Computed values

## silicon dioxide (#182), biaxially strained by +2.4% in the (0001) plane
PBE results
volume: 17.0 A^3/atom
observed: unstrained SiO2 (P3121): volume 12.58 Å³/atom (diffraction)

## ScLaInAlO6 (R3)
SevenNet-l3i5 (machine-learned potential) results
bulk modulus K: 149 GPa

## SiGeO4 (#14)
PBE results
mean Si-site bond distance (CN = 6): 1.813 Å

## tin(IV) nitride (#159)
PET-MAD-S 1.6 (machine-learned potential) results
heat of formation: 0.20 eV per atom

## Ge2OF2 (#12), biaxially strained by -1% in the (001) plane
r2SCAN+rVV10 results
volume: 15.2 A^3/atom

## RhCo (P3m1)
PBE results
DOS near EF (about ±0.4 eV): 1.186 states/eV per atom
spin polarization near the Fermi level: -9.19 %
largest local magnetic moment (spin contribution): 1.876 Bohr magnetons

## Ga2InSb2As (#156)
PBE results
DOS near EF (about ±0.2 eV): 0.074 states/eV per atom

## Si3CGe2 (#156), biaxially strained by -1.5% in the (10-10) plane
PBEsol results
remark: doubtful
energy difference ΔE with respect to the unstrained lattice: 5.054 meV per atom

## boron arsenide (#225)
PBE results
density: 5.794 g cm⁻³
mean NN distance: 2.307 Å
a-axis lattice constant: 4.615 Å
closest interatomic contact involving boron: 2.307 Å
observed: BAs (F-43m): density 5.22 g/cm³

## Ga7N2P3As2 (#8)
SevenNet-0 (machine-learned potential) results
frequency of the lowest Γ-point optical mode (negative values denote imaginary frequencies): 60.68 1/cm

## PbSi2CGe2 (Imm2), on the lattice of SnSi2CGe2
SCAN results
calculated Eg: 0.00 eV

## PdNiAs (P-62m), +2.4% uniaxial strain along [11-20]
PBE results
volume: 14.2 A^3/atom

## Ge3Sn (#186)
PBE results
heat of formation: 0.05 eV per atom

## purple plague (AuAl2) (Fm-3m)
PBE results
bulk modulus K: 107 GPa

## ZnMgO2 (#156), +1.5% (0001) biaxial strain, out-of-plane dimension fixed
HSE06@PBE results
calculated Eg: 3.37 eV
observed: ZnMgO2 (alloy, P63mc): band gap 4.5 eV (film)

## AlYSi (#63), in the YAlGe lattice
PBEsol results
DOS near EF (about ±0.2 eV): 0.284 states/eV per atom